We ran PBEsol on neutral O_i in wurtzite CdO (under -1% of biaxial strain in the (0001) plane, 36-atom cell, Cd-rich) and found that its defect formation energy is 3.39 eV.
We ran PET-OMat-S (machine-learned potential) on VGaSb (P3112) (remark: without LO-TO splitting) and found that its top optical phonon is 245 cm⁻¹.
We ran PBEsol on SnSi2Ge3(11-20) (P3m1) (6.1 Å film, hydrogen-capped) and found that its surface energy relative to the bulk and H2 molecules is 0.272 J/m².
We ran LDA on a two-dimensional structure of CdGeI4 (Pm) (2 layers) and found that its electron affinity is 3.93 eV.
When the (010) surface of Ru2PAs (Pmc21) (6.5 Å film) is calculated with SevenNet-l3i5 (machine-learned potential), the surface energy is 1.58 J/m².
When SnZnSe2 (R3m) is calculated with LDA, the computed band gap is 0.25 eV.
We ran PBE on HfTiSi4 (Amm2) and found that its density of states within about 0.4 eV of the Fermi level is 0.280 states/eV per atom.
When ScAl2InO6 (R3) is calculated with PBEsol, the density is 4.989 g/cm³, the mean distance to the nearest neighbour is 1.963 Å, the lattice constant a is 5.127 Å, the lattice constant c is 13.59 Å, the mean distance from Al to its 6 nearest neighbours is 1.952 Å and the mean distance from In to its 6 nearest neighbours is 2.185 Å.
When the (001) surface of Fe4B3 (C2/c) (11.2 Å film) is calculated with PBE, the net moment is 0.95 μB per atom.
We ran HSE06 on Cu substituting for Mg (site 2 of 2) in CdMg3O4 (P-4m2) (1 in 12) and found that its computed widest gap near the Fermi level is 2.925 eV, its computed gap between filled and empty levels is 2.925 eV, its net spin moment of the cell is 1 μB and its largest spin moment on one atom is 0.759 μB.
When neutral Sn_i in NbSnS4 (P2/m) (24-atom cell) is calculated with r²SCAN+D3(BJ)-ATM, the density of states within about 0.4 eV of the Fermi level is 0.314 states/eV per atom.
When VS2 (P-3m1) is calculated with PBE+D3(BJ), the lattice constant a is 3.146 Å, the lattice constant c is 5.605 Å, the density is 3.978 g/cm³, the mean distance to the nearest neighbour is 2.337 Å and the mean spacing of the layers is 5.605 Å. As measured, it has a = 3.23 Å.
When TiMo(010) (Cmmm) (11.5 Å film) is calculated with LDA, the work function is 4.88 eV.
When Li2IrGa (F-43m) is calculated with SevenNet-0 (machine-learned potential), the volume is 13.5 Å³ per atom. Experiment gives Li2IrGa (Fm-3m) a volume of 13.77 Å³/atom (diffraction).
We ran PBE on a (010) film of TiSi (about 10 Å thick, with Hf for the outermost Ti) and found that its computed band gap is 0.00 eV.
When Se_Te (site 1 of 5) in Mo4S3Te5 (P3m1) (1 in 15) is calculated with rev-vdW-DF2, the substitution energy is -0.70 eV.